PET-OMat-S (machine-learned potential) predicts that MgPtAs [F-43m] has a longitudinal sound speed in the polycrystalline material of 3.736 km/s, a transverse elastic wave velocity in the polycrystal of 1.509 km/s and a Debye temperature derived from elastic moduli of 190.1 K.

PBEsol predicts that Cd1 Mg3 O4 [C2/m, #12] has a volume of 10.3 Å3/atom.

r²SCAN predicts that Hf4 N1 [Pm3̄m, #221] has an average DOS within approximately ±0.2 eV of the Fermi level of 0.841 states/eV per atom, a direction-averaged ω_p of 4.101 eV and a mean ρ_0 × λ over crystal directions of 11.54 10⁻¹⁶ Ω m².

HSE06 predicts that Ga1 Mg1 Pd2 [P4/mmm, #123] (remark: without LO-TO splitting) has a top zone-centre optical mode of 279 1/cm.

LDA predicts that C1 Hg1 Ni1 Rh2 [P4/mmm, #123] has a volume of 12.5 Å3/atom.

r2SCAN+SOC gives Al1 Au1 Cu1 [P3m1, #156] (remark: doubtful: it includes the strain energy of another functional's geometry) a ΔH_f of -0.19 eV atom⁻¹.

r²SCAN gives SrCaCu2 [Fm-3m] a volume of 24.3 Å3/atom.

HSE03 gives Ta1 Ti1 Zn4 [Pmmm, #47] (at the lattice parameters of ZrTiZn₄) an average DOS within approximately ±0.2 eV of the Fermi level of 0.431 states/eV per atom.

r²SCAN predicts that Br1 H4 I1 Li2 O2 [Pmm2, #25] (remark: without LO-TO splitting) has a top zone-centre optical mode of 3594 1/cm.

PBEsol predicts that B1 Pd2 [Pnnm, #58] (-2.4% isotropic strain within the (100) plane) has a volume of 12.2 Å3/atom. Measurements on unstrained B1 Pd2 (Pnnm) find a volume of 12.47 Å³/atom (diffraction).

PBEsol gives Ga1 Sn1 Ti4 [P6̄m2, #187] (-4.5% isotropic strain within the (112̄0) plane) (remark: without LO-TO splitting) a top zone-centre optical mode of 373 1/cm.

BLYP gives Ir1 Mg1 Tl1 Zr1 [F4̄3m, #216] a ΔH_f of -0.20 eV atom⁻¹.

PBEsol predicts that Ti3W5 [I-4m2] has a stiffness matrix element C33 of 342.7 GPa, a stiffness matrix element C44 of 62.68 GPa, a Hill-averaged Poisson ratio of 0.362, a longitudinal sound speed in the polycrystalline material of 4.831 km/s, a transverse elastic wave velocity in the polycrystal of 2.247 km/s and a Debye temperature derived from elastic moduli of 301.6 K.

HSE06 gives Al1 Lu1 O8 Ta2 [P2/m, #10] a calculated E_g of 3.95 eV.

PBEsol predicts that InGa5N6 [P3m1] has a lowest optical phonon frequency at Γ (imaginary shown as negative) of 61.14 1/cm, a lattice thermal conductivity at 300 K, averaged over x, y and z of 89.43 W/m·K, a lattice thermal conductivity perpendicular to the c axis at 300 K of 110.2 W/m·K and a direction-averaged lattice contribution to the thermal conductivity at 300 K with every element isotopically pure of 103.6 W/m·K.

PBEsol predicts that La1 Ru1 Sn1 [P4/nmm, #129] has an average DOS within approximately ±0.2 eV of the Fermi level of 0.974 states/eV per atom, a VRH shear modulus G of 27.34 GPa, a Hill-averaged Young's modulus of 73.05 GPa, a stiffness matrix element C11 of 137.1 GPa, a stiffness matrix element C12 of 69.02 GPa and a stiffness matrix element C13 of 39.09 GPa.

PBEsol predicts that Ca1 Li2 Sr3 [P4/mmm, #123] (at the lattice parameters of Sr₃CaZn₂) has an average DOS within approximately ±0.2 eV of the Fermi level of 1.063 states/eV per atom, a direction-averaged ω_p of 3.272 eV, an in-plane Drude plasma frequency of 3.360 eV, a Drude plasma frequency for light polarized along c of 3.088 eV, a mean ρ_0 × λ over crystal directions of 17.73 10⁻¹⁶ Ω m² and a bulk resistivity × MFP, basal plane of 17.07 10⁻¹⁶ Ω m².

PBEsol+D3 gives Al3 As4 Ga5 P3 Sb1 [Pm, #6] a direction-averaged hole mass m_h (harmonic mean) of 0.196 m₀.

r2SCAN+rVV10 predicts that N4 Nb1 Ta1 Zr2 [Pmm2, #25] has a ΔH_f of -1.63 eV atom⁻¹.

r2SCAN+SOC predicts that Bi2 La1 Y1 [R3̄m, #166] has a ΔH_f of -1.21 eV atom⁻¹.

MGGAC gives Ca4 Nb1 P6 Ta1 [C2, #5] an average DOS within approximately ±0.4 eV of the Fermi level of 0.103 states/eV per atom.

EV93 predicts that Ba4 Br3 I2 P1 [Cm, #8] has a calculated E_g of 2.07 eV.

HSE06 predicts that B2 La2 Ni1 Pd1 Rh4 [I4/mmm, #139] has a compression modulus of 170 GPa.

rev-vdW-DF2 predicts that Au1 Ru1 Zn1 Zr1 [Pmmm, #47] has a volume of 16.3 Å3/atom.

HSEsol predicts that Al1 N3 Sc2 [Immm, #71] has a calculated min. direct gap of 2.788 eV.

rev-vdW-DF2 predicts that NaGaP2Se3S3 [P1] has an electron effective mass m* of 0.35 m₀.

PBEsol gives C2 Nb2 Ti1 [Immm, #71] (remark: without LO-TO splitting) a top zone-centre optical mode of 655 1/cm.

HISS+SOC gives Al1 As1 B3 Sb3 [Pmm2, #25] a volume of 19.0 Å3/atom.

LDA predicts that Au2BrI [P-421m] (at 1 GPa) (remark: without LO-TO splitting) has a top zone-centre optical mode of 240 1/cm.

PBEsol gives As3 Ba4 Bi1 In1 Tl3 [Cm, #8] a direction-averaged hole mass m_h (harmonic mean) of 0.514 m₀, a VRH shear modulus G of 18.14 GPa, a Hill-averaged Young's modulus of 46.21 GPa, a highest Γ-point phonon frequency of the simulation cell of 147.4 1/cm, an enthalpy of mixing ΔH_mix from the Cm end members Ba₄Tl₃InAs₄ and Ba₄Tl₃InBi₄ of 9.045 meV/atom and a Hill-averaged Poisson ratio of 0.274.

HSE06 predicts that Cd2 Cu1 O4 Zn1 [P4̄2m, #111] has a VRH shear modulus G of 26.36 GPa, a Hill-averaged Young's modulus of 72.36 GPa, a highest Γ-point phonon frequency of the simulation cell of 563.6 1/cm, a largest single-site spin moment (m_max) of 0.760 μB, a Hill-averaged Poisson ratio of 0.373 and a longitudinal sound speed in the polycrystalline material of 4.500 km/s.

MACE-MPA-0 (machine-learned potential) gives Co1 La2 Ni1 Rh2 [C2/m, #12] (+0.8% uniaxial deformation along [010]) (remark: without LO-TO splitting) a top zone-centre optical mode of 207 1/cm.